- TiWAl (Fmm2, no. 42): MACE-MPA-0 (machine-learned potential) (remark: without LO-TO splitting) maximum zone-center phonon frequency (no LO-TO splitting) 297 cm^-1
- CuInSnS<sub>4</sub> (I-4, no. 82): DFT-r2SCAN (remark: without LO-TO splitting) maximum zone-center phonon frequency (no LO-TO splitting) 339 cm^-1; vs experiment: CuInSnS4 (alloy, Fd-3m): highest zone-centre phonon = 353 cm⁻¹ (Raman)
- Ge<sub>9</sub>C (R3m, no. 160), -0.8% uniaxial strain along [0001]: DFT-PBEsol (remark: without LO-TO splitting) maximum zone-center phonon frequency (no LO-TO splitting) 626 cm^-1
- ordered Sn<sub>0.25</sub>Si<sub>0.75</sub> (Pmmn, no. 59): DFT-PBEsol (remark: without LO-TO splitting) maximum zone-center phonon frequency (no LO-TO splitting) 491 cm^-1
- K<sub>2</sub>Li<sub>2</sub>PtO<sub>4</sub> (C2/m, no. 12), -0.5% uniaxial strain along [001]: MACE-MPA-0 (machine-learned potential) (remark: without LO-TO splitting) maximum zone-center phonon frequency (no LO-TO splitting) 648 cm^-1
- ordered AgIn<sub>0.5</sub>Ga<sub>0.5</sub>Te<sub>2</sub> (I-4, no. 82), at 8 GPa: DFT-PBEsol (remark: without LO-TO splitting) maximum zone-center phonon frequency (no LO-TO splitting) 238 cm^-1
- zinc-blende ZnSe (F-43m, no. 216), at 1 GPa: DFT (LDA) (remark: without LO-TO splitting) maximum zone-center phonon frequency (no LO-TO splitting) 225 cm^-1; vs experiment: ZnSe (zinc blende, F-43m) at ambient pressure: highest zone-centre phonon = 205 cm⁻¹ (powder, 300 K, Raman scattering)
- MgPb<sub>3</sub>Sn<sub>2</sub>Te<sub>6</sub> (P3m1, no. 156): DFT-r2SCAN (remark: without LO-TO splitting) maximum zone-center phonon frequency (no LO-TO splitting) 200 cm^-1
- Sr<sub>2</sub>PtAl (R3m, no. 160), +1% uniaxial strain along [11-20]: MACE-MPA-0 (machine-learned potential) (remark: without LO-TO splitting) maximum zone-center phonon frequency (no LO-TO splitting) 270 cm^-1
- Ca<sub>3</sub>ZnO<sub>4</sub> (Cmmm, no. 65): DFT-PBEsol (remark: without LO-TO splitting) maximum zone-center phonon frequency (no LO-TO splitting) 513 cm^-1
- BaHfIrAl (F-43m, no. 216): PET-OMat-S (machine-learned potential) (remark: without LO-TO splitting) maximum zone-center phonon frequency (no LO-TO splitting) 232 cm^-1
- LaH<sub>2</sub>I (P-3m1, no. 164), +5.4% shear strain between [11-20] and [0001]: DFT (LDA) (remark: without LO-TO splitting) maximum zone-center phonon frequency (no LO-TO splitting) 1070 cm^-1
- Ta<sub>4</sub>CuAu<sub>2</sub> (Cmmm, no. 65), on the lattice of Ta4CuNi2: DFT-PBEsol (remark: without LO-TO splitting) maximum zone-center phonon frequency (no LO-TO splitting) 384 cm^-1
- IrRhPt<sub>10</sub> (I4/mmm, no. 139), at 4.5 GPa: SevenNet-0 (machine-learned potential) (remark: without LO-TO splitting) maximum zone-center phonon frequency (no LO-TO splitting) 174 cm^-1
- BeNbOsGa (F-43m, no. 216): DFT-r2SCAN (remark: without LO-TO splitting) maximum zone-center phonon frequency (no LO-TO splitting) 351 cm^-1
- La<sub>4</sub>N<sub>2</sub>Te<sub>3</sub> (C2/c, no. 15): DFT-PBEsol (remark: without LO-TO splitting) maximum zone-center phonon frequency (no LO-TO splitting) 494 cm^-1
- Ta3W6Ti2Nb (Immm): DFT-r2SCAN (remark: without LO-TO splitting) maximum zone-center phonon frequency (no LO-TO splitting) 282 cm^-1
- Cd3HgS2Te2 (P3m1), at 6 GPa: DFT (LDA) (remark: without LO-TO splitting) maximum zone-center phonon frequency (no LO-TO splitting) 315 cm^-1
- InHgBi<sub>2</sub>Sb<sub>2</sub> (Pm, no. 6): DFT-r2SCAN (remark: without LO-TO splitting) maximum zone-center phonon frequency (no LO-TO splitting) 121 cm^-1
- CsRb2Na3P2 (R-3m): DFT-PBEsol (remark: without LO-TO splitting) maximum zone-center phonon frequency (no LO-TO splitting) 302 cm^-1
- SnGe7Si4 (P1), +1.6% biaxial strain in the (001) plane: DFT-PBEsol (remark: without LO-TO splitting) maximum zone-center phonon frequency (no LO-TO splitting) 447 cm^-1
- LaCo<sub>2</sub>Ga<sub>2</sub>B (P4/mmm, no. 123): DFT-HSE06 (remark: without LO-TO splitting) maximum zone-center phonon frequency (no LO-TO splitting) 507 cm^-1
- Ni3InSn2 (P6/mmm), -1.5% biaxial strain in the (0001) plane: DFT-HSE06 (remark: without LO-TO splitting) maximum zone-center phonon frequency (no LO-TO splitting) 271 cm^-1
- ordered Hg<sub>0.5</sub>Zn<sub>0.5</sub>S<sub>0.5</sub>Se<sub>0.5</sub> (P6<sub>3</sub>mc, no. 186): Stillinger-Weber (force field) (remark: without LO-TO splitting) maximum zone-center phonon frequency (no LO-TO splitting) 409 cm^-1